monoclinic Lu2Re2C3 [C2/m, No. 12]
functional: SevenNet-l3i5 (machine-learned potential)
volume: 13.5 Å³/atom

monoclinic ScAg2BiS4 [P2/m, No. 10]
functional: DFT (r2SCAN)
volume: 20.9 Å³/atom

Ag3AuSe2 [R32]
functional: DFT (r2SCAN)
volume: 22.3 Å³/atom
experiment: Ag3AuSe2 (I4132): volume 20.62 Å³/atom (diffraction)

HfNi3 [Pmmn]
functional: DFT (PBEsol)
formation energy: -0.48 eV/atom
experiment: HfNi3 (P63/mmc): formation enthalpy -200 kJ/mol

monoclinic HfZrTiSe6 [Cm, No. 8], +2% uniaxial strain along [100]
functional: r2SCAN+D3(BJ)
volume: 24.5 Å³/atom

tetragonal WAl8 [I4/mmm, No. 139]
functional: MN12-L
density of states within about 0.2 eV of the Fermi level: 0.469 states/eV per atom

PtSCl2 [P-1]
functional: r2SCAN+rVV10
lattice constant a: 4.012 Å
lattice constant b: 6.514 Å
lattice constant c: 7.492 Å
density: 5.454 g/cm³
mean distance to the nearest neighbour: 2.196 Å
shortest distance from Cl to its first shell of neighbours: 2.078 Å

LaOs4As12 [Im-3], at 6 GPa
functional: DFT (r2SCAN)
density of states within about 0.4 eV of the Fermi level: 0.535 states/eV per atom

orthorhombic Y2Pt [Pnma, No. 62]
functional: DFT (r2SCAN)
lattice constant a: 7.155 Å
lattice constant b: 4.790 Å
lattice constant c: 8.820 Å
density: 8.194 g/cm³
mean distance to the nearest neighbour: 2.838 Å
shortest distance from Y to its first shell of neighbours: 2.821 Å

tetragonal Sr2CaRuO6 [I4/m, No. 87], -0.8% biaxial strain in the (001) plane
functional: HSE12s
volume: 13.1 Å³/atom

orthorhombic PtCd4 [Ccce, No. 68]
functional: hybrid DFT (HSE06)
density of states within about 0.2 eV of the Fermi level: 0.351 states/eV per atom

trigonal As3TeS2 [P-3m1, No. 164]
functional: rev-vdW-DF2
volume: 22.8 Å³/atom

orthorhombic CsLuCdSe3 [Cmcm, No. 63]
functional: DFT (r2SCAN)
hole mass (harmonic mean over directions): 0.521 m_e

monoclinic RbKCu4Cl4I2 [Pm, No. 6]
functional: hybrid DFT (HSE06)
shortest distance from Cu to its first shell of neighbours: 2.374 Å
longest distance from Cu to its first shell of neighbours: 2.758 Å

BaMg2P2O8 [P-3], -3% biaxial strain in the (0001) plane
functional: hybrid DFT (HSE06)
calculated smallest direct gap: 6.806 eV
energy relative to the unstrained cell: 10.84 meV/atom
mean in-plane stress, positive in tension: -3.628 GPa

orthorhombic Cr2TaNbC4 [Imma, No. 74], Imma order with 46% unlike pairs
functional: PET-OMat-S (machine-learned potential)
volume: 10.1 Å³/atom